| Formula | Space group | System | expt. | Functional | Remark | Maximum zone-center phonon frequency (no LO-TO splitting) [cm-1] |
|---|---|---|---|---|---|---|
| B4P2AsSb | P3m1 | - | - | GFN1-xTB (tight binding) | without LO-TO splitting | 773 |
| K3Ag3Bi2 | R-3m | - | - | DFT (LDA) | without LO-TO splitting | 199 |
| AlIr3Ti2 | #123 | - | - | PET-OMat-S (machine-learned potential) | without LO-TO splitting | 360 |
| YMg2Si2 | #123 | (001) biaxial strain, ε = -0.8% | - | DFT (r2SCAN) | without LO-TO splitting | 487 |
| TiV2S5Te | #156 | - | - | r2SCAN+D3(BJ) | without LO-TO splitting | 416 |
| RbIr2As2 | I4/mmm | - | - | DFT (PBEsol) | without LO-TO splitting | 260 |
| MgCdTe2 | #123 | - | - | WC | without LO-TO splitting | 171 |
| wurtzite SiC | - | (11-20) biaxial strain, ε = +0.75% | unstrained SiC (3-layer polytype, F-43m): highest zone-centre phonon 795 cm⁻¹ (Raman) | DFT (PBEsol) | without LO-TO splitting | 811 |
| NaBaAgSnSe4 | I-4 | - | - | DFT (PBEsol) | without LO-TO splitting | 229 |
| ZnCu2Br4 | #111 | under 4.5 GPa pressure | - | hybrid DFT (HSE06) | without LO-TO splitting | 230 |
| Ni5Co | #123 | +1.6% [110] uniaxial strain, lateral dimensions fixed | - | MACE-MPA-0 (machine-learned potential) | without LO-TO splitting | 255 |
| MoNbN | #129 | (001) biaxial strain, ε = +1% | - | MACE-MPA-0 (machine-learned potential) | without LO-TO splitting | 463 |
| GaZnZr | #216 | - | - | PET-OMat-S (machine-learned potential) | without LO-TO splitting | 231 |
| ZnCo2Nb | #225 | - | - | DFT (PBEsol) | without LO-TO splitting | 236 |
| AuInSb2 | #65 | - | - | PET-OMAD-S (machine-learned potential) | without LO-TO splitting | 153 |
| AlZnAuTi | #47 | lattice fixed to that of TiAuZnGa | - | hybrid DFT (HSE06) | without LO-TO splitting | 338 |
| Ni3La2Ge | #166 | - | - | DFT (PBEsol) | without LO-TO splitting | 210 |
| PtSnZr2S8 | #156 | lattice fixed to that of Zr2SnPtSe8 | - | r2SCAN+D3(BJ) | without LO-TO splitting | 336 |
| Zn3Mg2S3Te2 | #160 | uniaxial strain ε = +1% along [1-100] | - | DFT (PBEsol) | without LO-TO splitting | 356 |
| Co3Fe2Mn | #123 | - | - | MEAM (force field) | without LO-TO splitting | 288 |
| Sn4PtIr | #123 | (001) biaxial strain, ε = -0.8% | - | PET-OMat-S (machine-learned potential) | without LO-TO splitting | 166 |
| CoZr5 | #123 | - | - | EAM (force field) | without LO-TO splitting | 211 |
| Se5S3 | #1 | - | - | r2SCAN+D3(BJ) | without LO-TO splitting | 417 |
| BiInCl6 | #149 | - | - | SevenNet-0+D3(BJ) (machine-learned potential) | without LO-TO splitting | 250 |